First-principles data

Crystal  Space group  Case  Theory  Theoretical electronic band gap [eV]  measured
Ge2Sb2Te5  P1  P1 order with 50% unlike pairs  PW91  0.42  Ge2Sb2Te5 (alloy, P-3m1): optical gap = 0.57 eV (optical measurement)
TeSe  P3221  +1.6% biaxial strain in the (0001) plane  PBE+D3(BJ)  0.26  unstrained Se0.5Te0.5 (alloy, P3121): optical gap = 0.75 eV (approximate, nominal composition, optical absorption)